DFT results

When a (010) slab of monoclinic RuP₄ (7.0 Å thick layer) is calculated with GW (G₀W₀@r2SCAN) (remark: doubtful), the computed VBM–CBM gap is 0.69 eV. Experiment gives bulk RuP4 (r, CdP4 type, P21/c) a band gap of 0.38 eV (powder, 300 to 500 K, thermal gap, twice the resistivity activation energy, resistivity vs temperature).
We ran DFT (r2SCAN) on a (010) slab of Au₆PdMg₂ (space group C2/m, No. 12) (7.9 Å thick layer) and found that its computed VBM–CBM gap is 0.00 eV.
We ran HSEsol on the (010) surface of Ti3Ru (space group Immm) (8.9 Å film) and found that its computed VBM–CBM gap is 0.00 eV.
When ZrSrN₂ (space group Imma, No. 74) is calculated with r2SCAN-L, the computed VBM–CBM gap is 0.00 eV.
We ran hybrid DFT (HSE06) on SrCoSeO6 (space group P312) and found that its computed VBM–CBM gap is 0.00 eV.
We ran HSE03 on a (100) slab of FeLiCl₄ (space group I4̄, No. 82) (11.1 Å thick layer) and found that its computed VBM–CBM gap is 2.97 eV.
When a (110) slab of Zn₃Sr₂ (space group Cmce, No. 64) (9.9 Å thick layer) is calculated with sX-LDA, the computed VBM–CBM gap is 0.00 eV.
We ran HISS on a (100) slab of MoV₈ (space group I4/mmm, No. 139) (13.4 Å thick layer) and found that its computed VBM–CBM gap is 0.00 eV.
We ran DFT-PBEsol on Ni₂Cu₄Pd (space group P1̄, No. 2) and found that its computed VBM–CBM gap is 0.00 eV.
When a (110) slab of Al₃Sc₅ (space group P4/mmm, No. 123) (4.4 Å thick layer) is calculated with hybrid DFT (HSE06), the computed VBM–CBM gap is 0.00 eV.
We ran hybrid DFT (HSE06) on InPt₂La₂ (space group P4/mbm, No. 127) and found that its computed VBM–CBM gap is 0.00 eV.
We ran hybrid DFT (HSE06) on a (001) slab of CuPt₂ (space group Cmcm, No. 63) (9.7 Å thick layer) and found that its computed VBM–CBM gap is 0.00 eV.
We ran r2SCAN-L on Ni₂WNbGe₂ (space group Pmn2₁, No. 31) and found that its computed VBM–CBM gap is 0.00 eV.
We ran DD-r2SCANH+SOC on Pb₂Na₂S₃ (space group C2/m, No. 12) and found that its computed VBM–CBM gap is 1.98 eV.
When Zn₄Ca₅Ge (space group P4/mmm, No. 123) is calculated with hybrid DFT (HSE06), the computed VBM–CBM gap is 0.00 eV.
We ran HSEsol on a (001) slab of ZnNi₄O₅ (space group Immm, No. 71) (14.6 Å thick layer) (remark: not the ground state) and found that its computed VBM–CBM gap is 1.84 eV.
We ran DFT (r2SCAN) on a (100) slab of Ga₂STe₂ (space group Imm2, No. 44) (8.2 Å thick layer) and found that its computed VBM–CBM gap is 1.77 eV.
When a (112̄0) slab of AlV₂N (space group P6₃/mmc, No. 194) (7.1 Å thick layer) is calculated with HSEsol, the computed VBM–CBM gap is 0.00 eV.
When CdAg₂SiTe₄ (space group Fmm2, No. 42) is calculated with HLE16, the computed VBM–CBM gap is 0.98 eV.
We ran HISS on the (010) surface of Ag2HgGeSSe3 (space group Cm) (16.6 Å film) and found that its computed VBM–CBM gap is 1.75 eV.
We ran hybrid DFT (HSE06) on W₂Ti₂C₃ (space group C2/m, No. 12) and found that its computed VBM–CBM gap is 0.00 eV.
When a (112̄0) slab of CrCuS₂ (space group R3m, No. 160) (6.9 Å thick layer) is calculated with DFT-PBEsol, the computed VBM–CBM gap is 0.00 eV. Measurements on CrCuS2 (R3m) find a band gap of 0.83 eV (nanostructure, UV-vis-NIR absorption).
When AlBN₂ (space group P3m1, No. 156) is calculated with HSEsol, the computed VBM–CBM gap is 5.37 eV.
When a (110) film of SrMgLaIn (about 14 Å thick, with Cd for the outermost In) is calculated with DFT-PBEsol, the computed VBM–CBM gap is 0.00 eV.
When IrPdV₁₄ (space group Pm3̄m, No. 221) is calculated with mBEEF, the computed VBM–CBM gap is 0.00 eV.
We ran hybrid DFT (HSE06) on a (0001) slab of Al₄Ni₂Co (space group R3̄m, No. 166) (6.5 Å thick layer) and found that its computed VBM–CBM gap is 0.00 eV.
When a (110) slab of wolframite-type WNiO₄ (3.5 Å thick layer) is calculated with DFT (r2SCAN) (remark: not the ground state; doubtful: this method may have relaxed the cell to another structure than the given one), the computed VBM–CBM gap is 1.19 eV. Experiment gives bulk WNiO4 (monoclinic wolframite, P2/c) a band gap of 3.0 eV (powder, 300 K, optical absorption).
We ran HISS+SOC on a (100) slab of In₂TeS₄ (space group I4/m, No. 87) (3.6 Å thick layer) and found that its computed VBM–CBM gap is 0.64 eV.
When a 2D slab of W₂TaS₆ (space group Cm, No. 8) (thickness of 2 layers) is calculated with HSE06+D3(BJ), the computed VBM–CBM gap is 0.00 eV.
We ran hybrid DFT (HSE06) on the (110) surface of NbRh (space group P21/m) (9.5 Å film) and found that its computed VBM–CBM gap is 0.00 eV. In the lab, bulk NbRh (phase not stated) shows a band gap of 0 eV (a metal, no gap).
We ran hybrid DFT (HSE06) on a (110) slab of PtFe₄ (space group I4/m, No. 87) (4.6 Å thick layer) and found that its computed VBM–CBM gap is 0.00 eV.
We ran HISS on Ag₅Au (space group P4/mmm, No. 123) and found that its computed VBM–CBM gap is 0.00 eV.